Calculated properties

[r²SCAN] HfZrCSb (No. 164): volume = 17.7 Å³ per atom
[r²SCAN] LaGe3 (No. 166): volume = 22.0 Å³ per atom
[r²SCAN] Zr2Bi (I4/mmm): volume = 23.9 Å³ per atom
[r2SCAN+rVV10] Cs5BiO (No. 71): volume = 42.8 Å³ per atom
[r²SCAN] ordered Ba0.5Sr0.5Si (No. 38): volume = 29.8 Å³ per atom
[r²SCAN] W3Rh5 (No. 38): volume = 14.3 Å³ per atom
[r²SCAN] Ni2VGa (No. 139): volume = 11.9 Å³ per atom; vs expt.: Ni2VGa (Fm-3m): volume 12.23 Å³/atom (diffraction)
[r2SCAN+rVV10] BaOs2F12 (P-1): volume = 13.7 Å³ per atom
[r²SCAN] Pt2CuZn5 (No. 139): volume = 13.8 Å³ per atom
[r²SCAN] HoErY2N4 (No. 10): volume = 14.4 Å³ per atom
[r²SCAN] Ta5NbMo6 (No. 71): volume = 16.6 Å³ per atom
[r2SCAN+rVV10] BiInSnBr6 (No. 163): volume = 36.8 Å³ per atom
[r²SCAN] Mg6CuAu5 (No. 65): volume = 17.1 Å³ per atom
[r2SCAN+rVV10] C2H7N7O (No. 14): volume = 8.3 Å³ per atom
[r²SCAN] EuPaIr2 (No. 59): volume = 23.6 Å³ per atom
[r²SCAN] La2ScZn3 (No. 194): volume = 23.0 Å³ per atom
[r²SCAN] Ca2MgPd3As4 (No. 115): volume = 19.6 Å³ per atom
[r2SCAN+rVV10] C5H5BrCuIN2 (No. 14): volume = 12.7 Å³ per atom; vs expt.: volume 13.26 Å³/atom (180 K, diffraction)
[r2SCAN+rVV10] Sr2CeHfAs4 (No. 10): volume = 26.3 Å³ per atom
[r²SCAN] Sc4MoAl3 (No. 139): volume = 19.1 Å³ per atom
[r²SCAN] Sr5YZn6 (No. 65): volume = 27.9 Å³ per atom
[r²SCAN] HfRh4Ga3 (P4/mmm): volume = 14.4 Å³ per atom
[r2SCAN+rVV10] Y6P2Te3Se (C2/m): volume = 25.9 Å³ per atom
[r²SCAN] AuSb (No. 8): volume = 23.5 Å³ per atom
[r²SCAN] Ir2CuZn3 (No. 65): volume = 13.2 Å³ per atom
[r²SCAN] CaAu3Ge (No. 107): volume = 21.2 Å³ per atom
[r2SCAN+rVV10] K4La3NpSe8 (No. 166): volume = 31.4 Å³ per atom
[r2SCAN+U+rVV10] Cu2PuCl6 (No. 14): volume = 23.9 Å³ per atom
[r²SCAN] Ca3Zn(SeO3)4 (No. 88): volume = 16.1 Å³ per atom
[r²SCAN] ordered La3In0.8Al0.2 (No. 123): volume = 32.4 Å³ per atom
[r²SCAN] RbSc5S8 (No. 12): volume = 22.8 Å³ per atom
[r²SCAN] MoCo2Ge3 (No. 26): volume = 14.2 Å³ per atom